{"formula": "monoclinic ThHf₂O₃I₆", "sg": "#8", "xc": "rVV10", "volume [Å³/atom]": 26.2}
{"formula": "ilmenite-type NbNaO₃", "sg": "#148", "case": "+1% biaxial strain in the (0001) plane", "xc": "DFT-PBEsol", "volume [Å³/atom]": 13.0, "observed": "unstrained NbNaO3 (R-3): volume = 12.83 Å³/atom (diffraction)"}
{"formula": "monoclinic PbThRb₂S₄", "sg": "#10", "xc": "DFT-PBEsol", "volume [Å³/atom]": 29.3}
{"formula": "cubic Nb₂SrBaO₆", "sg": "#225", "case": "at 2.5 GPa", "xc": "TM", "volume [Å³/atom]": 13.3}
{"formula": "monoclinic InTlRb₂Br₄", "sg": "#10", "xc": "r2SCAN+rVV10+SOC", "volume [Å³/atom]": 37.9}
{"formula": "monoclinic Lu₂YLa₃Se₃S₃", "sg": "#8", "xc": "DFT-r2SCAN", "volume [Å³/atom]": 24.0}
{"formula": "D03 AlFe₃", "xc": "AM05", "volume [Å³/atom]": 11.4}
{"formula": "Mo2Co2PtNi", "sg": "P4/mmm", "xc": "DFT-HSE06", "volume [Å³/atom]": 12.8}
{"formula": "cubic ScLa₃O", "sg": "#221", "xc": "DFT-HSE06", "volume [Å³/atom]": 27.0}
{"formula": "trigonal GeZr₂S₃Se₃", "sg": "#156", "xc": "vdW-DF2", "volume [Å³/atom]": 25.9}
{"formula": "tetragonal NiFe₂Mn", "sg": "#139", "case": "+1% biaxial strain in the (001) plane", "xc": "DFT-PBEsol", "remark": "doubtful", "volume [Å³/atom]": 10.8}
{"formula": "CaCdO2", "sg": "R-3m", "xc": "vdW-DF-cx", "volume [Å³/atom]": 13.3}
{"formula": "tetragonal Zn₃LaMg₄", "sg": "#123", "xc": "DFT (LDA)", "volume [Å³/atom]": 21.1}
{"formula": "hexagonal PdZr₂N", "sg": "#194", "xc": "DFT-PBEsol", "volume [Å³/atom]": 15.3}
{"formula": "Ru5PtAl6", "sg": "C2/m", "xc": "DFT-PBEsol", "remark": "doubtful: it relaxed to a cell whose proportions differ from the given one's by over 8%", "volume [Å³/atom]": 13.3}
{"formula": "A15 W₃Si", "xc": "AM05", "volume [Å³/atom]": 14.5}